Calculated properties

Tl2Ga2Se3Te in R3m, No. 160; r2SCAN+D3(BJ); a-axis length: 4.020 angstrom; c-axis lattice parameter: 49.83 angstrom; density ρ: 6.520 g/cc; mean nearest-neighbor separation: 2.604 angstrom; smallest first-neighbour distance of thallium: 2.693 angstrom; maximum distance from Tl to its first-shell neighbors: 2.829 angstrom
Ba2In2O5 in Ima2, +2.4% uniaxial strain along [100]; r2SCAN; a-axis length: 17.11 angstrom; b-axis lattice constant: 6.067 angstrom; c-axis lattice parameter: 5.942 angstrom; density ρ: 6.291 g/cc; mean nearest-neighbor separation: 2.217 angstrom; smallest first-neighbour distance of indium: 2.055 angstrom [measured: Ba2In2O5 (Ima2): a = 16.754, b = 6.105, c = 5.973 Å (diffraction, on the paper's own axes)]
Ir5Ni in P4/mmm, No. 123, +2% biaxial strain in the (110) plane; r2SCAN; a-axis length: 2.715 angstrom; c-axis lattice parameter: 11.35 angstrom; density ρ: 20.25 g/cc; mean nearest-neighbor separation: 2.649 angstrom; smallest first-neighbour distance of nickel: 2.598 angstrom; maximum distance from Ni to its first-shell neighbors: 2.715 angstrom
Cu2Sb-type MnAlGe in P4/nmm; r2SCAN; a-axis length: 3.858 angstrom; c-axis lattice parameter: 5.978 angstrom; density ρ: 5.768 g/cc; mean nearest-neighbor separation: 2.521 angstrom; smallest first-neighbour distance of aluminum: 2.501 angstrom; maximum distance from Al to its first-shell neighbors: 2.730 angstrom [measured: a = 3.914 Å, density = 5.65 g/cm³ (tetragonal)]